First-principles data

* In5GaAlN7 (space group R3m): PBE0+D4 calculated widest gap near the Fermi level 1.570 eV, calculated gap between filled and empty levels 1.570 eV
* CsRb3H4 (space group Pm-3m), neutral Rb interstitial, 32-atom cell: PBE+D3 calculated widest gap near the Fermi level 2.484 eV, calculated gap between filled and empty levels 0.000 eV
* beta-silicon nitride (space group P6₃/m, No. 176): HSE06 calculated widest gap near the Fermi level 5.675 eV, calculated gap between filled and empty levels 5.675 eV; vs lab value: Si3N4 (amorphous): band gap 5.0 eV (approximate value)
* zincblende aluminum phosphide: HSE03 calculated widest gap near the Fermi level 2.149 eV, calculated gap between filled and empty levels 2.149 eV; vs lab value: band gap 2.45 eV (zincblende, 298 K, indirect)
* LuSH (space group P4/nmm, No. 129), neutral vacant S site (Va_S), 24-atom cell: PBE calculated widest gap near the Fermi level 0.901 eV, calculated gap between filled and empty levels 0.000 eV
* GaAl₄N₅ (space group R3m, No. 160), Sn dopant on a Ga site (Sn_Ga), 1 in 4: PBEsol calculated widest gap near the Fermi level 2.709 eV, calculated gap between filled and empty levels 0.000 eV
* HgZn₃S₄ (space group P4̄m2, No. 115), Bi dopant on a S site (Bi_S) (next to 4 Zn), under +1.2% of biaxial strain in the (001) plane (on the ordered crystal's own axes), 1 in 16: HSE06+D3(BJ) calculated widest gap near the Fermi level 0.487 eV, calculated gap between filled and empty levels 0.000 eV, largest spin moment on one atom 0.189 μB
* HfZrPtS6, neutral Hf-on-Pt antisite in a sheet, 36-atom cell: HSE06@PBE calculated widest gap near the Fermi level 2.022 eV, calculated gap between filled and empty levels 2.022 eV
* potassium chloride, Cs dopant on a K site (Cs_K), 1 in 16: LDA calculated widest gap near the Fermi level 5.145 eV, calculated gap between filled and empty levels 5.145 eV; vs lab value: undoped KCl (Fm-3m): band gap 8.7 eV (single crystal, direct)
* Cs₃SbAsI₉ (space group P3m1, No. 156), neutral vacant Cs site (Va_Cs) (site 1 of 3), 28-atom cell: PBE calculated widest gap near the Fermi level 1.303 eV, calculated gap between filled and empty levels 0.000 eV
* CuPt-ordered Ga₂PAs, neutral vacant P site (Va_P), 28-atom cell: PBEsol calculated widest gap near the Fermi level 0.651 eV, calculated gap between filled and empty levels 0.000 eV; vs lab value: undoped Ga2PAs (alloy, F-43m): band gap 2.0 eV (300 K)
* magnesium oxide: HSE06@PBE calculated widest gap near the Fermi level 6.521 eV, calculated gap between filled and empty levels 6.521 eV; vs lab value: band gap 7.8 eV (rock-salt, approximate)